{"compound": "full-Heusler Co2FeAl", "system": "+0.75% uniaxial strain along [111]", "method": "DFT-HSE06", "net magnetization [μB per atom]": 1.30, "experiment": "unstrained Co2FeAl (Fm-3m): saturation moment per atom = 1.38 μB (at 4.2 or 5 K)"}
{"compound": "γ′-TiCo3", "system": "-1.2% biaxial strain in the (110) plane", "method": "MS-B86bl", "remark": "doubtful", "net magnetization [μB per atom]": 0.70}
{"compound": "trigonal Ru3Cu2Ag", "space_group": "P3m1, no. 156", "system": "on the lattice of Ru3Ir2Ag", "method": "WC", "net magnetization [μB per atom]": 0.09}
{"compound": "MnGa4", "space_group": "Im-3m", "method": "HISS", "net magnetization [μB per atom]": 0.00}
{"compound": "orthorhombic WRuCoNi", "space_group": "Pmmm, no. 47", "system": "+3% biaxial strain in the (001) plane, other dimensions held", "method": "r2SCAN+rVV10", "net magnetization [μB per atom]": 0.34}
{"compound": "Ba2MnZn2As2O2", "space_group": "I4/mmm", "system": "+0.5% biaxial strain in the (001) plane", "method": "DFT-r2SCAN", "net magnetization [μB per atom]": 0.54}
{"compound": "trigonal MnNi3Ga2", "space_group": "P-3m1, no. 164", "system": "+1.5% biaxial strain in the (0001) plane", "method": "DFT (LDA)", "net magnetization [μB per atom]": 0.66}
{"compound": "rutile VO2", "space_group": "P42/mnm", "system": "+1.5% biaxial strain in the (110) plane", "method": "DFT (LDA)", "net magnetization [μB per atom]": 0.32}
{"compound": "tetragonal Ba2V2Se2OF2", "space_group": "I4/mmm, no. 139", "method": "PBEsol+SOC", "remark": "not the ground state", "net magnetization [μB per atom]": 0.55}
{"compound": "quaternary Heusler MnCoNiSn", "method": "MS-PBEl", "net magnetization [μB per atom]": 1.48, "experiment": "saturation moment per atom = 1.2 μB (5 K, magnetisation isotherm to 50 kOe)"}
{"compound": "tetragonal Rb2VF4", "space_group": "I4/mmm, no. 139", "method": "DFT-PBEsol", "net magnetization [μB per atom]": 0.00}
{"compound": "rhombohedral CdMn2TiO6", "space_group": "R3, no. 146", "method": "DFT-r2SCAN", "net magnetization [μB per atom]": 0.80}
{"compound": "orthorhombic FeGa", "space_group": "Cmcm, no. 63", "method": "DFT-PBEsol", "remark": "not the ground state", "net magnetization [μB per atom]": 0.91}
{"compound": "tetragonal Sc2CoIn", "space_group": "P4/mmm, no. 123", "system": "-1.5% biaxial strain in the (100) plane", "method": "v2-sregTM", "net magnetization [μB per atom]": 0.22}
{"compound": "CuAu-I-type MnPd", "method": "WC", "net magnetization [μB per atom]": 0.00}
{"compound": "Cu3Au-type MnNi3", "system": "+2% uniaxial strain along [110]", "method": "DFT (LDA)", "net magnetization [μB per atom]": 1.23, "experiment": "unstrained MnNi3 (Cu3Au type, Pm-3m): saturation moment per atom = 1.1 μB (0 K, ordered)"}